formula; symmetry; case; method; remark; result; experiment
YMg2SbO6; R3; -; HSE06; -; "lattice parameter a 5.304 Å; cell length c 14.33 Å; ρ 5.069 g/cc; mean nearest-neighbour distance 2.023 Å; minimum distance from Mg to its nearest neighbors 2.018 Å; longest Mg–X distance (X = first-shell neighbor) 2.228 Å"; -
GaIn3S4Te2; Cm; pressure: 1.5 GPa; r²SCAN; doubtful: the average over energy may be far from the value at the Fermi level itself, and can even change the other way; mean density of states in a window of roughly ±0.2 eV centred on EF 0.054 states/eV per atom; -
NiPtCo6; C2/m; -; EAM (force field); -; incompressibility 182 GPa; -
Ba3SSe2; Immm; shear strain of +1.5% between the [001] and [100] directions; r²SCAN; doubtful; electron band mass 0.43 m₀; -
AlAsSiS; P3m1; +0.5% biaxial strain in the (0001) plane; RS-DDH; -; "calculated smallest direct gap 2.745 eV; median photon energy of the optical transitions 5.644 eV"; -
Sc3Se2S2; C2/m; -1% [010] uniaxial strain; r²SCAN; -; "lattice parameter a 13.99 Å; lattice parameter b 3.758 Å; cell length c 6.590 Å; ρ 3.808 g/cc; mean nearest-neighbour distance 2.604 Å; minimum distance from Sc to its nearest neighbors 2.545 Å"; -
YB2C; Pmma; using the UB2C cell parameters; GGA-PBEsol; -; mean density of states in a window of roughly ±0.2 eV centred on EF 0.233 states/eV per atom; -
BiSb5Te9; P3m1; -; r²SCAN+D3(BJ); -; "elastic stiffness coefficient c13 18.51 GPa; elastic stiffness coefficient c33 33.53 GPa; elastic stiffness coefficient c44 21.23 GPa; ν (Hill average) 0.230"; -
Al3Pt2; P-3m1; uniaxial ε_[11-20] = +2%, ε⊥ = 0; LAK; -; calculated bandgap energy 0.0 eV; -
CO2; Pbcn; at 1.5 GPa; LDA; -; cell volume per atom 11 Å^3/atom; CO2 (Pa-3) at ambient pressure: volume = 14.82 Å³/atom (150 K, diffraction)
Rh2Cr; Cm; -; GGA-PBEsol; -; cell volume per atom 13 Å^3/atom; -
Y6WS12; R-3; -0.8% biaxial strain in the (0001) plane; GGA-PBEsol; -; "orientationally averaged effective hole mass (harmonic average) 0.581 m₀; energy relative to the unstrained structure 1.377 meV/atom; half-trace of the in-plane stress tensor (compression negative) -1.100 GPa"; -
C8H7BrO2Ru; P-1; pressure: 4 GPa; HSE06+D3(BJ); -; cell volume per atom 10 Å^3/atom; C8H7BrO2Ru (P-1) at ambient pressure: volume = 12.71 Å³/atom (298 K, diffraction)
AuAs3O8; C2/m; -; GGA-PBEsol; -; cell volume per atom 15 Å^3/atom; -
IrO2; R-3m; -; r²SCAN+rVV10; -; "mean density of states in a window of roughly ±0.2 eV centred on EF 0.850 states/eV per atom; average Fermi velocity 2.420 10⁵ m/s"; -
Ga3NSb2; P3m1; -; r²SCAN; -; enthalpy of formation 0.1 eV/atom; -
Sb2Te3; P21/m; -; rev-vdW-DF2; -; median photon energy of the optical transitions 1.278 eV; -
LuY2Mg3N3O3; C2/m; -; HISS; -; electron band mass 0.32 m₀; -
PtHfO4; C2/m; -; MS-PBEl; doubtful: it includes the strain energy of another functional's geometry; enthalpy of formation -1.7 eV/atom; -
Sr2Ba2Se3Te; I4/mmm; pressure: 8 GPa; HSE06; -; volumetric change -14.10 %; -
Ga2Fe2Te5; P-3m1; -; r²SCAN+rVV10; not the ground state; magnetic moment per atom 0.8 μB/atom; -
NiCo2Fe3Mn6; Cm; +1% biaxial strain parallel to (001); HSEsol; -; calculated bandgap energy 0.0 eV; -
AlCuTe2; Pmn21; -; HSE06; -; "ρ 5.148 g/cc; mean nearest-neighbour distance 2.574 Å"; AlCuTe2 (chalcopyrite, I-42d): density = 5.47 g/cm³ (298 K)
Al2AuSrGe; I4mm; -; PET-OMAD-S (machine-learned potential); -; cell volume per atom 21 Å^3/atom; -